Calculated properties

r2SCAN+rVV10//rev-vdW-DF2 predicts that the (111) face of trimolybdenum silicide (Mo<sub>3</sub>Si) (Pm-3n) (outer planes as cut: Mo3/Si/Mo3/Si at depths of 0.0/0.7/1.4/2.1 Å) (remark: not checked against measurements) has an E<sub>vac</sub> − E<sub>F</sub> of 4.06 eV. Experiment gives NiAl (CsCl structure (B2), Pm-3m) a work function of 4.81 eV ((110) face, photoemission low-energy cutoff). r2SCAN+rVV10//rev-vdW-DF2 gives the (210) face of nickel monoaluminide (NiAl) (Pm-3m) (outer planes as cut: Ni/Al/Ni/Al at depths of 0.0/0.6/1.3/1.9 Å) (remark: not checked against measurements) an E<sub>vac</sub> − E<sub>F</sub> of 4.62 eV. When Ti5Si3 (P63/mcm) is measured, the work function is 3.71 eV. r2SCAN+rVV10//rev-vdW-DF2 predicts that the (10-10) face of pentatitanium trisilicide (Ti<sub>5</sub>Si<sub>3</sub>) (P6<sub>3</sub>/mcm) (outer planes as cut: Ti2/Si2/Si2/Ti2 at depths of 0.0/0.4/1.8/2.1 Å) (remark: not checked against measurements) has an E<sub>vac</sub> − E<sub>F</sub> of 3.90 eV. PBEsol predicts that Ta(110) with 25% of its top-layer atoms replaced by In (remark: the added element's arrangement is assumed) has an E<sub>vac</sub> − E<sub>F</sub> of 4.52 eV. RPBE//rev-vdW-DF2 predicts that the (001) face of Rh<sub>2</sub>Si (Pnma) (outer planes as cut: Rh/Si/Rh/Rh at depths of 0.0/0.7/0.9/2.0 Å, axes: 5.5 × 3.9 × 7.4 Å) (remark: not checked against measurements) has an E<sub>vac</sub> − E<sub>F</sub> of 4.48 eV. r2SCAN+rVV10//rev-vdW-DF2 gives the (10-11) face of Al<sub>5</sub>W (P6<sub>3</sub>22) (outer planes as cut: W/Al/Al/Al at depths of 0.0/0.3/0.6/1.0 Å) (remark: not checked against measurements) an E<sub>vac</sub> − E<sub>F</sub> of 4.24 eV. LDA on rescaled PBEsol geometries predicts that the (11 -1 1) facet of rhodium metal (Rh) (Fm-3m) (unreconstructed (100) vicinal) (remark: not checked against measurements) has an E<sub>vac</sub> − E<sub>F</sub> of 5.38 eV. RPBE on rescaled PBEsol geometries predicts that the (2 1 -1) surface of WSi2 (C11b structure, unreconstructed, vicinal to (110), third lowest-energy edge termination in PBEsol at midway chemical potentials, whose least coordinated atom is W with 5 neighbours, with 1 fewer Si atom per period than the crystal and its terraces would have) (remark: not checked against measurements) has an E<sub>vac</sub> − E<sub>F</sub> of 3.64 eV. LDA on rescaled PBEsol geometries gives the (9 9 -2) facet of molybdenum (Mo) (Im-3m) (unreconstructed (110) vicinal) (remark: not checked against measurements) an E<sub>vac</sub> − E<sub>F</sub> of 4.65 eV. optB88-vdW//rev-vdW-DF2 predicts that the (011) face of hafnium monosilicide (HfSi) (Pnma) (outer planes as cut: Hf2/Si2/Si2/Hf2 at depths of 0.0/0.8/1.5/2.3 Å, axes: 6.9 × 3.8 × 5.2 Å) (remark: not checked against measurements) has an E<sub>vac</sub> − E<sub>F</sub> of 3.61 eV. Measurements on Cu (Fm-3m) find a work function of 4.59 eV. r2SCAN+rVV10 on rescaled PBEsol geometries gives the (775) face of copper (Cu) (Fm-3m) (unreconstructed (111) vicinal) (remark: not checked against measurements) an E<sub>vac</sub> − E<sub>F</sub> of 4.77 eV. RPBE gives Co(0001) with 25% of its top-layer atoms replaced by Ge (remark: the added element's arrangement is assumed) an E<sub>vac</sub> − E<sub>F</sub> of 4.50 eV.